Calculated properties

When orthorhombic AlGaNP [#25] is calculated with PBE, the cell volume per atom is 15.5 Å3/atom.
We ran rSCAN on trigonal HfMoN2 [#164] (ε_biax = -4.5% in the (0001) plane) and found that its DOS within ~0.2 eV of EF is 0.207 states/eV per atom and its mean carrier speed at the Fermi energy is 4.159 10⁵ m/s.
When orthorhombic CdSi4 [#69] is calculated with PBEsol, the calculated density is 4.026 g/cc, the ⟨dNN⟩ is 2.434 angstrom, the a-axis lattice constant is 4.827 angstrom, the length of lattice vector b is 5.939 angstrom, the length of lattice vector c is 12.94 angstrom and the mean Cd-site bond distance (CN = 8) is 3.056 angstrom.
When ScInN2 [R-3m] (+0.75% uniaxial strain along [0001]) is calculated with PBEsol0, the calculated minimum direct band gap is 4.052 eV.
When Pb3ZrHfSnO9 [Pm] (-0.5% uniaxial strain along [100]) is calculated with PET-OMat-S (machine-learned potential), the cell volume per atom is 14.6 Å3/atom.
We ran SevenNet-l3i5 (machine-learned potential) on tetragonal Co6NbTi [#123] and found that its Hill shear modulus is 58.04 GPa, its Young's modulus E in the Hill approximation is 157.6 GPa, its second-order elastic constant C11 is 233.3 GPa, its second-order elastic constant C12 is 159.3 GPa, its second-order elastic constant C13 is 161.8 GPa and its second-order elastic constant C33 is 228.2 GPa.
When CaGeMoO6 [P312] is calculated with PET-MAD-S 1.6 (machine-learned potential), the Hill shear modulus is 49.73 GPa, the Young's modulus E in the Hill approximation is 130.4 GPa, the second-order elastic constant C11 is 260.0 GPa, the second-order elastic constant C12 is 132.2 GPa, the second-order elastic constant C13 is 61.43 GPa and the second-order elastic constant C33 is 121.4 GPa.
We ran HSE06@PBE on perovskite BaO3Sn (ε_biax = +2% in the (111) plane) and found that its calculated bandgap energy is 2.20 eV. Measurements on unstrained BaO3Sn (cubic perovskite, Pm-3m) find a band gap of 3.0 eV (indirect, approximate).
We ran PBEsol on a free-standing 2D crystal of CdMoO6Se (+1.5% in-plane biaxial strain) and found that its direction-averaged hole mass mh (harmonic mean) is 2.391 mₑ, its ΔE vs. the undeformed cell is 1.692 meV per atom and its average in-plane stress (tensile positive) is 1.912 N/m.
We ran r2SCAN on monoclinic H2KO3PTe [#8] (+2.4% [010] uniaxial strain) and found that its a-axis lattice constant is 6.618 angstrom, its length of lattice vector b is 6.601 angstrom, its length of lattice vector c is 6.405 angstrom, its calculated density is 3.090 g/cc, its ⟨dNN⟩ is 1.551 angstrom and its minimum distance from H to its nearest neighbors is 1.015 angstrom.
When petedunnite (CaO6Si2Zn) (+0.75% [100]/[010] shear strain) is calculated with r2SCAN, the ⟨dNN⟩ is 1.729 angstrom, the minimum distance from O to its nearest neighbors is 1.590 angstrom and the distance from oxygen to the furthest atom in its first coordination sphere is 1.687 angstrom.
When LiAg7 [Fm-3m] (+4.5% shear strain between [001] and [110]) is calculated with LDA, the ΔE vs. the undeformed cell is 5.952 meV per atom and the shear stress component is 2.752 GPa.
When tetragonal AsIn2P [#115] is calculated with LDA (remark: doubtful: the gap is so narrow that the bands may be crossed or inverted), the calculated minimum direct band gap is 0.081 eV.
When cubic MoV2 [#227] is calculated with r2SCAN, the Poisson's ratio (Hill) is 0.340, the longitudinal wave velocity of the polycrystalline aggregate is 6.566 km s⁻¹, the transverse sound velocity vt of the polycrystalline aggregate is 3.235 km s⁻¹ and the elastic Debye temperature θD is 447.0 K.
We ran GLLB-SC on monoclinic Ga3InO6 [#8] (-3% [100] uniaxial strain) and found that its direction-averaged hole mass mh (harmonic mean) is 3.553 mₑ.
We ran PBE+D3(BJ) on rhombohedral InTe [#160] (+2.4% biaxial (0001) strain at constant perpendicular cell length) (remark: doubtful) and found that its ΔE vs. the undeformed cell is 7.166 meV per atom.
We ran PBE+D3(BJ) on HfZrTa2Te8 [P2/m] and found that its DOS within ~0.4 eV of EF is 0.478 states/eV per atom.
We ran r2SCAN on trigonal Cu3S4Zn [#156] and found that its DOS within ~0.2 eV of EF is 0.645 states/eV per atom.
We ran PBEsol on rutile O2Ti and found that its a-axis lattice constant is 4.591 angstrom, its length of lattice vector c is 2.939 angstrom, its calculated density is 4.281 g/cc, its ⟨dNN⟩ is 1.942 angstrom, its minimum distance from O to its nearest neighbors is 1.942 angstrom and its distance from oxygen to the furthest atom in its first coordination sphere is 1.977 angstrom. Experimentally, it has a = 4.594, c = 2.959 Å (rutile) and a density of 4.2 g/cm³ (rutile, 293 K).
When rhombohedral BiLi6Sb [#166] (+1% biaxial (0001) strain at constant perpendicular cell length) is calculated with r2SCAN, the ⟨dNN⟩ is 2.843 angstrom.
We ran r2SCAN on tetragonal MoO12W3 [#123] and found that its calculated bandgap energy is 0.52 eV.
We ran LDA on tetragonal HfO6SnSr2 [#123] and found that its ΔHf is -3.20 eV per atom.
When rhombohedral HgMgS2 [#160] is calculated with SevenNet-l3i5 (machine-learned potential), the ΔHf is -0.75 eV per atom.
We ran PET-OMat-S+D3(BJ) (machine-learned potential) on trigonal MgN2Sn [#156] (remark: without LO-TO splitting) and found that its highest phonon wavenumber at q = 0 (without LO–TO splitting) is 646 1/cm.
We ran rev-vdW-DF2 on CaYSbS [P4/mmm] and found that its cell volume per atom is 26.9 Å3/atom.
When trigonal CdS2Zn [#156] (-2.4% [0001] uniaxial strain) is calculated with PBEsol, the εs is 9.3.
When monoclinic Al6N5P [#8] (ε_biax = -2% in the (001) plane) is calculated with PBE (remark: doubtful), the direction-averaged hole mass mh (harmonic mean) is 0.381 mₑ.
We ran PBEsol on monoclinic Mo5W3 [#5] and found that its DOS within ~0.2 eV of EF is 0.568 states/eV per atom.
We ran PBE on orthorhombic FeNiPdPt [#47] (+1% [001] uniaxial strain) and found that its DOS within ~0.2 eV of EF is 0.835 states/eV per atom, its mean carrier speed at the Fermi energy is 3.054 10⁵ m/s, its spin polarization around the Fermi energy is -57.91 %, its maximum atom-resolved spin moment is 3.155 μB, its ΔE vs. the undeformed cell is 0.724 meV per atom and its uniaxial tensile stress (negative in compression) is 1.667 GPa.
When cubic B12GdLa [#225] (+2% [110] uniaxial strain) is calculated with PBEsol, the calculated density is 5.048 g/cc, the ⟨dNN⟩ is 1.837 angstrom, the minimum distance from B to its nearest neighbors is 1.637 angstrom, the distance from boron to the furthest atom in its first coordination sphere is 1.760 angstrom and the mean transverse strain ε_trans is -0.564 %.
When trigonal Al3Ga2InN6 [#156] (+1.12% [1-100]/[0001] shear strain) is calculated with MACE-MPA-0 (machine-learned potential), the ΔE vs. the undeformed cell is 0.335 meV per atom and the shear stress component is 0.811 GPa.
We ran PET-MAD-S 1.6 (machine-learned potential) on monoclinic Cu6MoS8Sn [#6] and found that its Hill shear modulus is 25.03 GPa, its Young's modulus E in the Hill approximation is 67.73 GPa, its Poisson's ratio (Hill) is 0.353, its longitudinal wave velocity of the polycrystalline aggregate is 4.832 km s⁻¹, its transverse sound velocity vt of the polycrystalline aggregate is 2.305 km s⁻¹ and its elastic Debye temperature θD is 290.4 K.